Formula	Symmetry	System	observed	Theory	Remark	Result
HfTa₂Sn₃	Cmmm	-	-	r²SCAN	-	ρ_calc 11.11 g/cm³; energy relative to competing phases 43 meV/atom; cohesive energy of the solid 5.47 eV/atom; electronic DOS g(E_F) 0.29 per eV per atom
Cu2Si5	R-3m	no spin	-	r²SCAN	-	ρ_calc 3.62 g/cm³; cohesive energy of the solid 4.42 eV/atom; electronic DOS g(E_F) 0.104 per eV per atom
Cu2FeSc3O7	R3m	-	-	r2SCAN+U	-	magnetic moment per atom 0.00 μB/atom
SrHg₂As₂	P3̄m1	-	-	r2SCAN+rVV10	-	formation enthalpy -0.53 eV/atom
Ti₃NbFe₈Sn₄(310) slab	Pm3̄m	-	-	r²SCAN	-	E_surf 1.79 J/m²
TiNb₂O₅	P1̄	-	-	r2SCAN+U	-	volume per atom 11.9 Å^3/atom
Cs2MnS2	Ibam	-	-	HSE	-	magnetic moment per atom 0.00 μB/atom
TiTa₂O₇	P2₁/c	-	-	r2SCAN+rVV10	-	calculated E_g 2.53 eV
MgHfIrAl(110) slab	F4̄3m	-	-	r²SCAN	-	work function Φ 3.86 eV
GaSe	P4₂/ncm	-	GaSe (P63/mmc): volume = 24.13 Å³/atom (diffraction)	r2SCAN+rVV10	-	volume per atom 23.0 Å^3/atom
Nb₄Mn₂Be₅Si	Amm2	-	-	r²SCAN	-	volume per atom 12.7 Å^3/atom
Sr3ScTiO6	R-3c	-	-	r2SCANh	-	largest atomic magnetic moment 0.52 μB; magnetisation μ_0M 0.00 T
Li₂CaNiS₃	R3m	-	-	r²SCAN	the magnetic order is undecided	magnetic moment per atom 0.29 μB/atom
Co₂MnO₅(OH)	Cm	-	-	HSE	-	calculated E_g 0.69 eV
MnFeN₂	I4̄2d	-	-	GGA-PBEsol	-	K_0 283 GPa
CuIrO₃	Fd3̄m	-	-	r²SCAN	-	ρ_calc 8.90 g/cm³; energy relative to competing phases 324 meV/atom; cohesive energy of the solid 4.46 eV/atom; electronic DOS g(E_F) 0.41 per eV per atom
Bi₂Po₂Te(0001) slab	R3m	-	-	r2SCAN+rVV10	-	E_surf 0.19 J/m²
Mg₃B₆C₈	C222₁	-	-	r²SCAN	-	magnetic moment per atom 0.00 μB/atom
HfTiReAu	P4/nmm	-	-	r²SCAN	-	ρ_calc 14.83 g/cm³; energy relative to competing phases 156 meV/atom; cohesive energy of the solid 5.88 eV/atom; electronic DOS g(E_F) 0.72 per eV per atom
Sr₈Ni₄O₁₅	Pmmm	-	-	r²SCAN	the magnetic order is undecided	magnetic moment per atom 0.09 μB/atom
Fe₃CoB₃	I4̄m2	-	-	r²SCAN	-	largest atomic magnetic moment 2.69 μB; magnetisation μ_0M 1.31 T; spin polarization ratio at the Fermi energy (absolute value) 26 %; energetic preference for ferromagnetism over the lowest-lying alternative ordering 6 meV per magnetic atom
Zn₃ZrS₅	Pnma	-	-	r2SCAN+rVV10	-	calculated E_g 1.14 eV
Ti₉V₂Co₂NiC₁₁	P4/mmm	-	-	r²SCAN	-	K_0 249 GPa
MgAlPO	Imm2	-	-	r2SCAN+rVV10	-	volume per atom 15.5 Å^3/atom